r2SCAN+D3(BJ) predicts that HfPtSe$_3$Te (P3m1, trigonal) (+1.5% (0001) biaxial strain, out-of-plane dimension fixed) (remark: without LO-TO splitting) has a highest optical phonon frequency at Γ of 212 1/cm. DFT-HSE06 gives LaCu$_2$Au (P4/mmm, tetragonal) a bulk elastic modulus of 62 GPa. r2SCAN-L predicts that Si2Ge3C (Imm2) has a mean atomic volume of 17.9 Å³ per atom. DFT-HSE06 gives ZrS (P4/nmm, tetragonal) (-0.8% biaxial strain parallel to (110)) (remark: doubtful) a mean magnitude of the group velocity on the Fermi surface of 5.220 10⁵ m/s. DFT-r2SCAN gives Ti$_4$SiC$_2$Sb (P$\bar{6}$m2, hexagonal) a length of lattice vector a of 3.143 angstrom, a unit-cell edge length c of 12.98 angstrom, a crystallographic density D$_x$ of 5.463 g cm⁻³ and an average nearest-neighbor distance of 2.299 angstrom. DFT-PBEsol gives AlBAs2 (P-4m2) (-0.8% uniaxial strain along [001]) an E$_{strained}$ − E$_{unstrained}$ of 0.557 meV atom⁻¹ and an axial stress under uniaxial loading (tensile positive) of -1.201 GPa. DFT (LDA) predicts that PtAl$_3$ (Cmcm, orthorhombic) has a density of states within about 0.2 eV of the Fermi energy of 0.275 states/eV per atom. AM05 predicts that KIrS$_2$ (P$\bar{3}$m1, trigonal) has a calculated direct band gap of 1.401 eV. DFT-HSE06 gives Y$_2$Au$_3$Si (R$\bar{3}$m, rhombohedral) a formation energy from the elements of -0.60 eV per atom. DFT (LDA) predicts that wurtzite MgTe (P6$_3$mc, hexagonal) (-1.5% biaxial strain parallel to (0001)) has an E$_{strained}$ − E$_{unstrained}$ of 2.985 meV atom⁻¹ and a mean in-plane normal stress in the tension-positive convention of -0.978 GPa. DD-r2SCANH predicts that thortveitite (Sc2Si2O7) (C2/m) has a calculated bandgap of 8.13 eV. B3LYP predicts that NaMnSb (P4/nmm, tetragonal) has a largest on-site spin moment of 4.519 μ_B. Experiment gives it an ordered moment of 4.08 μB (PbFCl type, for Mn, extrapolated to 0 K). DFT-r2SCAN gives tetragonal PtS a mean atomic volume of 18.7 Å³ per atom. Experimentally, PtS (P42/mmc) has a volume of 18.36 Å³/atom (diffraction). OFR2 gives SnPbS$_4$ (P2$_1$/c, monoclinic) a calculated bandgap of 0.00 eV. HISS gives InAl$_5$AsSb$_5$ (P3m1, trigonal) a calculated direct band gap of 1.504 eV. optB88-vdW gives Ca$_3$ZnAl$_3$Sn$_2$ (P$\bar{6}$2m, hexagonal) (remark: doubtful: it includes the strain energy of another functional's geometry) a formation energy from the elements of -0.46 eV per atom.